DFT results

| Compound | Symmetry | Method | Bulk modulus [GPa] | experiment |
|---|---|---|---|---|
| WC-type NbN | P-6m2 | MACE-MPA-0 (machine-learned potential) | 408 | NbN (hexagonal epsilon-NbN, P63/mmc): bulk modulus = 373.3 GPa (ceramic, 300 K, ultrasonic interferometry) |